| formula | space group | case | measured | method | remark | result |
|---|---|---|---|---|---|---|
| 3C-silicon carbide | - | - | volume 10.35 Å³/atom (diffraction) | PBE+D3(BJ) | - | volume per atom 10 Å^3/atom |
| ordered InP0.5As0.5 | P3m1, #156 | - | - | GFN1-xTB (tight binding) | - | bulk modulus 60 GPa |
| Sc2La2Si3 | P-6m2, #187 | at 1.5 GPa | - | PBE | - | volume per atom 28 Å^3/atom |
| ordered Hf0.5Zr0.5SiO4 | I-4m2, #119 | - | - | PBEsol | - | cell length a 6.599 Å; length of lattice vector c 5.971 Å; volumetric mass density 5.796 g/cm3; avg. NN distance r_NN 1.712 Å; min. O–1NN distance 1.630 Å; longest center-to-vertex distance in the O coordination polyhedron 1.631 Å |
| In2W2BC | Amm2, #38 | - | - | LAK | doubtful: it includes the strain energy of another functional's geometry | formation energy from the elements 0.5 eV atom⁻¹ |
| In4Cu3 | I4/mmm, #139 | +3% biaxial strain in the (100) plane | - | PET-OMat-S (machine-learned potential) | - | strain-induced change in total energy 7.024 meV per atom; half-trace of the in-plane stress tensor (compression negative) 1.986 GPa |
| ScHO2 | P2_1/m, #11 | - | ScHO2 (orthorhombic): formation enthalpy -1093.3 kJ/mol (298 K) | MACE-MPA-0+D3(BJ) (machine-learned potential) | - | formation energy from the elements -2.8 eV atom⁻¹ |
| InAg2Mg | Fm-3m, #225 | on the lattice of MgAg2Cd | - | PBE | without LO-TO splitting | highest Γ-point phonon frequency 197 cm^-1 |
| ordered W0.2Mo0.8As0.8P0.2 | Cm, #8 | +2.4% biaxial strain in the (001) plane | - | LDA | - | volume per atom 16 Å^3/atom |
| IrMn4Li7O12 | C2, #5 | - | - | r2SCAN | - | volumetric mass density 5.184 g/cm3; avg. NN distance r_NN 1.965 Å; cell length a 5.070 Å; unit-cell parameter b 8.610 Å; length of lattice vector c 9.681 Å; interaxial angle β in the conventional cell 98.45 degrees |
| PbBaN2C2S2Cl2 | Pm, #6 | -2.4% uniaxial strain along [010], other dimensions held | - | LDA | doubtful | hole effective mass (harmonic mean over directions) 0.876 mₑ |
| WMo3STe7 | Pm | - | - | LDA | doubtful: it includes the strain energy of another functional's geometry | formation energy from the elements -0.3 eV atom⁻¹ |
| Zn6O4SeS | P-3m1, #164 | - | - | PBE+D3(BJ) | - | calculated band-gap energy 0.0 eV |
| SnMgO2 | P4mm, #99 | at 6 GPa | - | PBE+D3(BJ) | - | calculated lowest direct bandgap 1.510 eV |
| cubic K2SiF6 | Fm-3m | - | highest zone-centre phonon 722 cm⁻¹ (cubic, powder, infrared and INS) | r2SCAN | without LO-TO splitting | highest Γ-point phonon frequency 733 cm^-1 |
| Fe2RuBiO6 | R3, #146 | +3.6% shear strain between [0001] and [1-100] | - | PBE | - | magnetization M 0.1 μB per atom |